Computed values

crystal, symmetry, system, theory, remark, result, measured
HfZrPtTe6, P3m1, -, HSE06+D3(BJ), -, calculated bandgap 0.00 eV, -
Al2PSb, P3m1, "uniaxial ε_[11-20] = +3%, ε⊥ = 0", revPBE0, -, calculated bandgap 1.42 eV, -
V2MoS4Se2, P-3m1, -, rVV10, -, C13 21.53 GPa; C33 49.32 GPa; C44 13.88 GPa; highest spin moment of any atom 0.681 Bohr magnetons; Voigt-Reuss-Hill Poisson ratio ν_VRH 0.232, -
InLiS2, P3m1, -, SOGGA, -, total (electronic + ionic) dielectric constant 14.1, -
Pt3SnGe2, P6/mmm, -, HSEsol, without LO-TO splitting, ω_max(Γ) 255 1/cm, -
SrN6, Fddd, at p = 2.5 GPa, MN12-SX, -, calculated minimum vertical band gap 5.100 eV, -
PtPdAgAl, P4mm, -, MS-PBEl, -, heat of formation -0.67 eV/atom, -
Sn3TiO8, Immm, -, MS-B86bl, -, heat of formation -1.88 eV/atom, -
wurtzite InSb, -, uniaxially strained by +1.5% along [0001], DFT (LDA), -, atomic volume 33.4 Å^3/atom, unstrained InSb (F-43m): volume 33.85 Å³/atom (diffraction)
Sn2Zn2Cu4SeS7, Pm, -, DFT-r2SCAN, -, mean S–neighbor distance (4 nearest neighbors) 2.347 Å; mean Se–neighbor distance (4 nearest neighbors) 2.468 Å, -
SnSbAsO6, P312, -, MACE-MPA-0 (machine-learned potential), -, bulk modulus B 107 GPa, -
Pd2WTi3, Cmmm, at p = 1.5 GPa, DFT-r2SCAN, -, minimum optical phonon frequency ω_min at the Γ point (imaginary modes negative) 98.77 1/cm, -
MgHgGe2P4, I-4, -, DFT-r2SCAN, -, electron effective mass m* 0.13 m_e, -
RbGeAs, P3m1, -, SCAN+rVV10, -, atomic volume 28.6 Å^3/atom, -
InZnMg, F-43m, in the MgAuIn lattice, DFT-r2SCAN, -, electronic density of states near the Fermi level (within about 0.2 eV) 0.331 states/eV per atom; average Fermi velocity 10.95 10⁵ m/s; isotropically averaged Drude plasma energy 7.121 eV; orientationally averaged ρλ figure of merit 11.56 10⁻¹⁶ Ω m², -
SrIn2Cl2Br2, C2/m, -, rVV10, -, Debye temperature from elastic constants 110.9 K, -